Calculated properties

Formula & Symmetry & System & Method & Volume per atom [Å3/atom] & experiment \\
\hline
HfZrV$_{2}$W$_{2}$ & No. 51 & - & DFT-LDA & 16 & - \\
SrCaCu$_{2}$O$_{4}$ & No. 139 & biaxially strained by +0.5% in the (001) plane & GGA-PBE & 13 & - \\
Si & No. 12 & - & PET-OMat-S (machine-learned potential) & 21 & Si (Fd-3m): volume 20.02 Å³/atom (diffraction) \\
InAlSb$_{2}$ & No. 115 & under an applied pressure of 4 GPa & MACE-MPA-0+D3(BJ) (machine-learned potential) & 30 & - \\
AlB3N4 & Pmm2 & - & DFT-LDA & 10 & - \\
CdRuP$_{2}$ & No. 160 & - & r²SCAN & 21 & - \\
mitrofanovite Pt3Te4 & R-3m & +1% biaxial strain in the (0001) plane & r2SCAN+rVV10 & 24 & unstrained Pt3Te4 (R-3m): volume 23.21 Å³/atom (diffraction) \\
Fe$_{3}$CoB$_{2}$ & No. 42 & - & MACE-MPA-0 (machine-learned potential) & 9 & - \\
Ta$_{2}$NbAl$_{6}$ & No. 21 & - & DFT-LDA & 16 & - \\
PbCdSeTe & R3m & -1.5% biaxial strain in the (0001) plane & RPBE & 30 & - \\
Sr$_{3}$ZrSn$_{2}$O$_{9}$ & No. 123 & - & rigid-ion Morse (force field) & 14 & - \\
BiF$_{3}$ & No. 62 & biaxially strained by -4.5% in the (001) plane & PET-OMAD-S (machine-learned potential) & 14 & unstrained BiF3 (Fm-3m): volume 12.10 Å³/atom (295 K, diffraction) \\
WMoS$_{2}$Se$_{2}$ & No. 187 & biaxially strained by -0.5% in the (0001) plane & PBEsol+D3(BJ)-ATM & 18 & - \\
beta-LiAl & Fd-3m & at 7.5 GPa & rSCAN & 14 & - \\
PtRhAl$_{4}$ & No. 123 & uniaxial strain ε = +4.5% along [100] & GGA-PBEsol & 18 & - \\
Ba2ScNbO6 & P4/mmm & - & SevenNet-l3i5 (machine-learned potential) & 15 & - \\
CsRbIn$_{2}$BrCl$_{5}$ & No. 44 & - & MACE-MPA-0 (machine-learned potential) & 36 & - \\
wurtzite MgO & P63mc & +1.5% biaxial strain in the (0001) plane & GGA-PBE & 12 & unstrained MgO (Fm-3m): volume 9.33 Å³/atom (298 K, diffraction) \\
vacancy-ordered double perovskite Rb$_{2}$TiCl$_{6}$ & No. 225 & - & GGA-PBE & 30 & volume 27.13 Å³/atom (diffraction) \\
TiNbCrN$_{3}$ & No. 164 & P$\bar{3}$m1 atomic arrangement with 33% mixed pairs & PET-OMat-S (machine-learned potential) & 10 & - \\
TaNb$_{2}$C$_{3}$ & No. 155 & uniaxial strain ε = -1.5% along [0001] & PET-MAD-S 1.6 (machine-learned potential) & 12 & - \\
PbHgSSe & Pmm2 & at 1.5 GPa & PET-OMat-S (machine-learned potential) & 27 & - \\
Pb3ZrSn2O9 & Cmm2 & - & MACE-MPA-0 (machine-learned potential) & 15 & - \\
SnZr$_{2}$CGe$_{2}$ & No. 119 & - & LAK & 25 & - \\